Simulation summary

- Al4NPAs2 (P-4m2), on the lattice of Ga4NPAs2: PBE0-1/3 theoretical band gap E$_{g}$ 2.52 eV
- Cs2PuBrCl5 (Cm): r2SCAN (remark: doubtful) conduction-band effective mass 3.24 mₑ
- Pb$_{2}$GeSn (P3m1, trigonal), -2.4% (0001) biaxial strain: r2SCAN+SOC density of states N(E) averaged over approximately E$_{F}$ ± 0.2 eV 0.159 states/eV per atom
- BaAuP (I4$_{1}$md, tetragonal): PBEsol compression modulus 69 GPa
- Ti$_{2}$S$_{4}$Br$_{3}$Cl (P1, triclinic): rVV10 (remark: doubtful) conduction-band effective mass 2.69 mₑ
- V2W (I4/mmm): MACE-MPA-0 (machine-learned potential) cell volume per atom 14.4 Å3/atom
- NaAg$_{2}$ScCl$_{6}$ (R3, rhombohedral): GW (G₀W₀@r2SCAN) theoretical minimum direct energy gap 5.219 eV
- PtCo$_{2}$Si$_{2}$ (P4/mbm, tetragonal): PBEsol density of states N(E) averaged over approximately E$_{F}$ ± 0.2 eV 0.589 states/eV per atom, modulus of rigidity (Hill average) 88.44 GPa, aggregate Young's modulus Y (VRH) 236.8 GPa, elastic tensor component C$_{11}$ 377.0 GPa, elastic tensor component C$_{12}$ 209.0 GPa, elastic tensor component C$_{13}$ 152.4 GPa
- Ga$_{2}$AlInP$_{4}$ (Amm2, orthorhombic): GFN1-xTB (tight binding) cell volume per atom 22.9 Å3/atom
- InAl$_{3}$Ga$_{2}$N$_{6}$ (Cm, monoclinic), +3% biaxial strain parallel to (001), zero out-of-plane strain: PBEsol lowest optical phonon frequency at Γ (imaginary shown as negative) 137.9 1/cm, orientationally averaged electronic relative permittivity ε$_{r}$,∞ 5.717, static refractive index n(0) averaged over directions 2.391
- BaO$_{2}$ (C2/m, monoclinic): HSE06+BSE binding energy of the lowest zero-momentum exciton 1.248 eV
- Mg5ZnO6 (P4/mmm), +1% biaxial strain in the (001) plane: r2SCAN strain-induced change in total energy 1.747 meV per atom, half-trace of the in-plane stress tensor (compression negative) 3.160 GPa
- In4Al2NSb2As3 (Pm): PBEsol cell volume per atom 25.8 Å3/atom
- NaPdPS$_{4}$ (I4/mcm, tetragonal): r2SCAN+D3(BJ)-ATM cell volume per atom 23.0 Å3/atom [experiment: volume 23.33 Å³/atom (diffraction)]
- Cs$_{2}$LiRhBr$_{6}$ (P-3m1, trigonal): PBEsol (remark: doubtful) harmonic mean of the directional hole effective masses 2.449 mₑ
- zincblende CdSe, -3% biaxial strain parallel to (110), zero out-of-plane strain: PBEsol theoretical band gap E$_{g}$ 0.54 eV [experiment: unstrained CdSe (zincblende, F-43m): band gap 1.7 eV (300 K)]
- NaCdP (P4/nmm, tetragonal): HSE06 cell volume per atom 22.2 Å3/atom
- Lu$_{3}$AlN (Pm-3m, cubic): r2SCAN formation energy -1.07 eV per atom
- Ca$_{2}$RuZn$_{3}$ (R-3m, rhombohedral): PBEsol compression modulus 78 GPa
- LaAgSe$_{2}$ (P2/m, monoclinic): LDA conduction-band effective mass 0.28 mₑ
- SrCuH$_{3}$ (Cmc2$_{1}$, orthorhombic), at p = 5 GPa: r2SCAN largest H–ligand distance in the first coordination shell 1.657 Å, ΔV/V$_{0}$ -9.001 %
- Cu$_{3}$Sn$_{4}$ (C2/m, monoclinic): SevenNet-l3i5 (machine-learned potential) lowest optical phonon frequency at Γ (imaginary shown as negative) 47.71 1/cm
- In4GaP4Sb (Imm2): r2SCAN formation energy -0.32 eV per atom
- SnGeO2 (P4/nmm): rev-vdW-DF2 lowest optical phonon frequency at Γ (imaginary shown as negative) -192.5 1/cm